Simulation summary

crystal	space group	system	method	remark	result	measured
Fe2Ir3Zn	#123	-	OFR2	-	average DOS within approximately ±0.2 eV of the Fermi level 0.873 states/eV per atom; spin polarisation near the Fermi level 7.57 %; largest local magnetic moment (spin contribution) 2.009 μB	-
Ba2Zn4Si3GeO14	#6	-	MACE-MPA-0 (machine-learned potential)	-	polycrystalline shear wave velocity 2.619 km s⁻¹; Debye temperature from elastic wave velocities 356.3 K	-
V5GaAl2(100) surface	#139	5.5 Å film	HSE06	-	vacuum work function 4.50 eV	-
Sn2InSbSe5	P21	Bi substituting for Sn (2-fold site), 1 in 8	rVV10	-	substitutional energy 0.69 eV	-
Ga4N3P	I-42m	C substituting for N (site 2 of 2), 8.33% C	LDA	doubtful	total spin moment m_s of the cell 0.333 μB; largest local magnetic moment (spin contribution) 0.064 μB	-
double perovskite lanthanum zinc titanate(010) surface	-	11.2 Å film	PBEsol	-	theoretical band gap 2.98 eV	bulk La2ZnTiO6 (P21/c): band gap = 3.9 eV (powder, diffuse reflectance)
NbCoB2(010) surface	#62	6.3 Å film	r²SCAN	-	average distance from each atom to its closest neighbor 1.965 angstrom; slab thickness d between the centres of the outermost atoms 4.760 angstrom; closest atom–atom distance 1.776 angstrom	-
Al3PAs2(10-10) surface	#186	3.4 Å film	HSEsol	-	theoretical band gap 3.31 eV	-
potassium manganese chloride(100) surface	#127	10.3 Å film	SCAN+rVV10	not the ground state	net magnetic moment μ 1.00 μB per atom	-
CdAt2	#166	-	LDA	-	electron effective mass 0.10 m_0	-
ScNbCo2Sb2	#31	-	HSE06	-	theoretical smallest direct gap 1.300 eV	-
MgCdS2	Pna21	-	HSEsol	-	theoretical smallest direct gap 3.177 eV	-
MnNiCu2	#119	-	HSE06	-	theoretical band gap 0.00 eV	-
Sc3RhCo2	P4/mmm	(101) surface, 5.9 Å film	HSE06	doubtful: it includes the strain energy of another functional's geometry	γ_surf 2.12 J m-2	-
Cs2RbAlCl6	Fm-3m	Ba substituting for Rb, 1 in 4	SevenNet-0 (machine-learned potential)	-	substitutional energy -2.28 eV	-
CsCl-type DyAl(110) surface	-	10.1 Å film	PBEsol+U	-	vacuum work function 3.18 eV	-